Computed values

According to HSE06 hybrid DFT, KIrF6 (potassium hexafluoroiridate(V)) (space group R-3m, No. 166) has a volume of 16.1 Å³/atom.
According to MACE-MPA-0 (machine-learned potential), ScTi2Co3 (space group P4/mmm) has a volume of 13.9 Å³/atom.
According to DFT (PBEsol), In4Cu4Pb3Mg3 (space group C2/m, No. 12) has a volume of 20.6 Å³/atom.
At the r2SCAN meta-GGA level, BiCuSr (space group P-6m2, No. 187) shows a volume of 28.1 Å³/atom.
According to HSE06 hybrid DFT, Bi4Y5La3As2Te2 (space group Cm, No. 8) has a volume of 30.8 Å³/atom.
According to DFT (PBEsol), SnCaBaAsP (space group Cmc21, No. 36) has a volume of 28.4 Å³/atom.
According to r2SCAN meta-GGA, La3Pt3InGa2 (space group Amm2) has a volume of 22.5 Å³/atom.
At the DFT (PBEsol) level, Y2NiZnO6 (space group R-3) shows a volume of 10.6 Å³/atom.
At the r2SCAN meta-GGA level, Ti3Hf2CN4 (space group I4mm, No. 107) shows a volume of 10.6 Å³/atom.
At the PET-OMat-S+D3(BJ) (machine-learned potential) level, LaLuO3 (lanthanum lutetium oxide) (space group P3m1, No. 156) shows a volume of 14.3 Å³/atom.
According to DFT (PBEsol), InFeCo2 (space group Immm, No. 71) has a volume of 12.7 Å³/atom. Measurements on InFeCo2 (Fm-3m) find a volume of 11.67 Å³/atom (diffraction).
At the PET-OMAD-S (machine-learned potential) level, BiSn2Ag12Sb (space group I4/mmm, No. 139) shows a volume of 18.6 Å³/atom.
According to Stillinger-Weber (force field), Zn4Cd2SSe5 (space group Cm, No. 8) has a volume of 23.9 Å³/atom.
According to r2SCAN meta-GGA, Pb6STe5 (space group P-3m1, No. 164) has a volume of 33.4 Å³/atom.
At the r2SCAN meta-GGA level, Ti5In2Sb (space group I4/mmm) shows a volume of 18.3 Å³/atom.
According to r2SCAN meta-GGA, LiRb2Sb (space group Cmcm, No. 63) has a volume of 39.6 Å³/atom.
According to MACE-MPA-0 (machine-learned potential), Ni2Ru6Sc3Y (space group R3m, No. 160) has a volume of 16.3 Å³/atom.
At the DFT (PBEsol) level, WRb2F4Cl2 (space group C2/m, No. 12) shows a volume of 21.3 Å³/atom.
According to DFT (PBEsol), ZnMgSn4O6 (space group Pm, No. 6) has a volume of 18.4 Å³/atom.
According to r2SCAN meta-GGA, TaNb2W2Mo (space group Amm2) has a volume of 16.7 Å³/atom.
According to r2SCAN+D3(BJ), CdHgAsBr (space group Pmma) has a volume of 30.6 Å³/atom.
At the PET-OMat-S (machine-learned potential) level, NiCo2 (space group I41/amd, No. 141) shows a volume of 10.8 Å³/atom.
At the DFT (PBEsol) level, La8Au6LiCu (space group Fmm2) shows a volume of 26.3 Å³/atom.
According to HSE06 hybrid DFT, In5P2As3 (space group C2, No. 5) has a volume of 27.3 Å³/atom.
According to SevenNet-0 (machine-learned potential), rock-salt aluminum phosphide (space group Fm-3m, No. 225) has a volume of 16.2 Å³/atom.
According to PET-MAD-S 1.6 (machine-learned potential), Sn2IrRhBa (space group F222, No. 22) has a volume of 24.1 Å³/atom.
According to HSE06 hybrid DFT, ZnHgSTe (space group Cm, No. 8) has a volume of 27.2 Å³/atom.
At the DFT (PBEsol) level, Be4Si4SbNAs6 (space group P1, No. 1) shows a volume of 17.8 Å³/atom.
According to r2SCAN meta-GGA, PdK2F3Br (space group Amm2, No. 38) has a volume of 20.1 Å³/atom.
According to r2SCAN+rVV10, SnTa2O6 (space group C2/m, No. 12) has a volume of 14.3 Å³/atom. In experiments on SnTa2O6 (Cc), the volume is 12.85 Å³/atom (diffraction).
According to DFT (PBEsol), MgCN2 (magnesium cyanamide) (space group I-42d, No. 122) has a volume of 13.8 Å³/atom.
According to DFT (PBEsol), Ca2PF (space group Pmmn, No. 59) has a volume of 20.8 Å³/atom.